Task: estimate the PBEsol result for Tl2AgSb [Amm2].
Answer: electronic DOS in a window of about ±0.2 eV centered on the Fermi energy 0.328 states/eV per atom and mean carrier speed at the Fermi energy 8.010 10⁵ m/s

Q: What does SevenNet-0 (machine-learned potential) give for La2OsCuSi4 [Amm2] (remark: without LO-TO splitting)?
A: The highest Γ-point phonon frequency is 309 cm^-1.

Task: estimate the SevenNet-0 (machine-learned potential) result for Na4CdAs2 [R-3m] (-1.2% equibiaxial strain in (0001)).
Answer: volume 28.7 Å³/atom

Q: What does MACE-MPA-0+D3(BJ) (machine-learned potential) give for Ga7AlTeSe7 [P3m1] (+1% uniaxial strain along [1-100])?
A: The ΔE vs. the undeformed cell is 0.552 meV/atom and the tension-positive uniaxial stress is 0.702 GPa.

Task: estimate the WC result for Ag2HgSiS4 [Pmn21].
Answer: hole effective mass mh* harmonically averaged over directions 0.818 m_0

Task: estimate the BEEF-vdW result for SrPtAl [P213] (at the lattice parameters of SrPtGa).
Answer: electronic DOS in a window of about ±0.4 eV centered on the Fermi energy 0.518 states/eV per atom

Q: What does PBEsol give for KNaPuCl6 [Cm] (+3% equibiaxial strain in (001))?
A: The volume is 29.9 Å³/atom.

Q: What does r2SCAN give for Co6CuAg [Pmm2] (at 2.5 GPa)?
A: The volume is 11.6 Å³/atom.

Task: estimate the rMS-RPBEl result for Pt4AuNi5 [P4/mmm] (NSP calculation) (remark: doubtful: it includes the strain energy of another functional's geometry).
Answer: total energy relative to the FM-initialised calculation 73.14 meV per Ni atom

Task: estimate the HSE06 result for CoPtNi2Si4 [Amm2] (Amm2-ordered, unlike-pair fraction 60%) (remark: doubtful: it includes the strain energy of another functional's geometry).
Answer: energy per atom referenced to the I4mm-ordered phase with 100% unlike pairs -0.211 meV/atom

Q: What does HSE06 give for Co5Cu [P-6m2] (remark: doubtful: it includes the strain energy of another functional's geometry)?
A: The formation energy is 0.07 eV atom⁻¹.

As measured, YZnAsO (P4/nmm) has a band gap of 1.9 eV (optical).
Task: estimate the HSE06 result for YZnAsO [P4/nmm].
Answer: computed band gap 1.84 eV